r2SCAN+D3(BJ) run on BaSbSe2F (space group P21/c, no. 14), sheet, 2 layers thick finished: VBM depth below vacuum = 5.76 eV
GGA-PBEsol run on Li2B4O7 (space group I41cd, no. 110), As substitutional on O (site 3 of 4), 1/28 substitution finished: net magnetic moment of the simulation cell (spin only) = 1 μB, largest atomic spin magnetic moment = 0.241 μB
r2SCAN+rVV10 run on TlO4Br (space group Pnma, no. 62), (001) slab, 11.4 Å thick film finished: VBM depth below vacuum = 7.84 eV
GGA-PBEsol run on La5AgIn4 (space group P4/mmm), (110) surface, 7.8 Å film finished: electronic DOS in a window of about ±0.2 eV centered on the Fermi energy = 1.252 states/eV per atom
HSE06 hybrid DFT run on rhombohedral MoB2, Hf substitutional on Mo, 1/8 substitution finished: ΔE_sub = -0.74 eV
GGA-PBEsol run on BaOsF6 (space group R-3m), (11-20) surface, 7.5 Å film finished: largest atomic spin magnetic moment = 1.125 μB
vdW-DF-C09 run on LaAlSe3 (space group C2/m), S substituting for Se (next to 2 Al), 1 in 18 finished: computed largest energy gap near the Fermi level = 1.214 eV, computed ε(lowest unoccupied) − ε(highest occupied) = 1.214 eV
HSE06 hybrid DFT run on K4InBr5 (space group I4/m, no. 87), (001) slab, 6.5 Å thick film finished: mean nearest-neighbour (NN) spacing = 3.220 Å, slab thickness between the outermost nuclei = 3.462 Å, minimum interatomic distance = 3.069 Å
r2SCAN meta-GGA run on PtSSe (space group P3m1), neutral Se-on-Pt antisite (next to 6 S), 36-atom cell finished: electronic DOS in a window of about ±0.4 eV centered on the Fermi energy = 0.105 states/eV per atom
rVV10 run on GeP (space group R-3m), sheet, 1 layer finished: VBM depth below vacuum = 5.88 eV
r2SCAN meta-GGA run on A15 Zr3Au, In substitutional on Au, 1/8 substitution finished: electronic DOS in a window of about ±0.4 eV centered on the Fermi energy = 0.907 states/eV per atom
HISS run on MgTiN2 (space group R-3m, no. 166), (11-20) slab, 4.5 Å thick film finished: computed bandgap energy = 1.51 eV
MS0 run on Sc2CrH6 (space group Fm-3m, no. 225), vanadium substitutional on Cr, 1/4 substitution finished: net magnetic moment of the simulation cell (spin only) = 1 μB, largest atomic spin magnetic moment = 0.931 μB
r2SCAN meta-GGA run on Cs3BAs2 (space group C2/c) finished: formation enthalpy = -0.55 eV atom⁻¹
optPBE-vdW run on Sc4Ag2ZnAl (space group R-3m, no. 166), neutral Ag-on-Sc antisite defect (14-fold site), 32-atom supercell, elemental reference states (remark: doubtful: it includes the strain energy of another functional's geometry) finished: defect formation enthalpy ΔH_f = 0.60 eV
r2SCAN meta-GGA run on Mn3SnC (space group Cmcm) (remark: doubtful) finished: formation enthalpy = -0.06 eV atom⁻¹
DD-r2SCANH run on ZnTe (space group P6422) finished: computed largest energy gap near the Fermi level = 1.420 eV, computed ε(lowest unoccupied) − ε(highest occupied) = 1.420 eV; vs lab value: ZnTe (F-43m): band gap 2.26 eV
HSE06 hybrid DFT run on PdCr2Te4 (space group I41/amd), Pb substituting for Cr, 1 in 8 finished: electronic DOS in a window of about ±0.4 eV centered on the Fermi energy = 0.365 states/eV per atom, spin polarization near the Fermi level = 3.18 %, net magnetic moment of the simulation cell (spin only) = 19.14 μB, largest atomic spin magnetic moment = 3.383 μB
r2SCAN meta-GGA run on La3RhAu, (110) film, about 12 Å thick (on the ordered crystal's own axes) finished: E_vac − E_F = 2.83 eV
r2SCAN meta-GGA run on Y8SiAs4S3 (space group R-3m, no. 166), Bi substitutional on As (site 1 of 2), 1/8 substitution finished: a-axis length = 8.160 Å, c lattice constant = 19.92 Å, mean distance between the dopant and its 6 nearest neighbours = 3.020 Å, atomic volume change ΔΩ/Ω_0 = 1.859 %
HSEsol run on ordered Sn0.5Ge0.5Bi2Te4 (space group P2/m, no. 10), sheet, 1L nanosheet finished: VBM depth below vacuum = 5.23 eV
GGA-PBEsol run on Sr2VN3 (space group C2/c, no. 15), (001) slab, 6.1 Å thick film finished: electron affinity = 2.14 eV
r2SCAN+D3(BJ) run on Rb3AuSn4 (space group Pmmn, no. 59), (001) slab, 13.1 Å thick film finished: E_surf = 0.54 J m-2
GGA-PBEsol run on La2AuAl6Ge4 (space group R-3m, no. 166), (10-11) slab, 11.0 Å thick film finished: E_surf = 1.10 J m-2
HISS run on CuGaGe (space group F-43m, no. 216), Cd substitutional on Ga, 1/8 substitution finished: electronic DOS in a window of about ±0.4 eV centered on the Fermi energy = 0.285 states/eV per atom
HSE06 hybrid DFT run on CaNiIn4 (space group Cmcm, no. 63), (110) slab, 8.5 Å thick film finished: electronic DOS in a window of about ±0.2 eV centered on the Fermi energy = 0.477 states/eV per atom
HSE06 hybrid DFT run on LaScP2 (space group R-3m, no. 166), (11-20) slab, 11.9 Å thick film finished: computed bandgap energy = 0.00 eV
GGA-PBEsol run on YInN2 (space group Pmmm) finished: atomic volume = 13.4 Å³ per atom
vdW-DF3-opt2 run on BaRh2Zn2 (space group I4/mmm, no. 139), (100) slab, 4.5 Å thick film (remark: doubtful: it includes the strain energy of another functional's geometry) finished: E_surf = 1.04 J m-2
DFT-LDA run on Sc4SnBiN2 (space group P-6m2, no. 187), (11-20) slab, 6.6 Å thick film (remark: doubtful: it includes the strain energy of another functional's geometry) finished: E_surf = 1.50 J m-2
r2SCAN meta-GGA run on ZrIn6 (space group Fm-3m), Ag substituting for In, 1 in 24 finished: a-axis length = 8.853 Å, mean distance between the dopant and its 10 nearest neighbours = 3.075 Å, atomic volume change ΔΩ/Ω_0 = -1.435 %
GGA-PBEsol run on HfZrCuSi4 (space group Cmcm, no. 63), (001) slab, 7.3 Å thick film finished: E_vac − E_F = 4.37 eV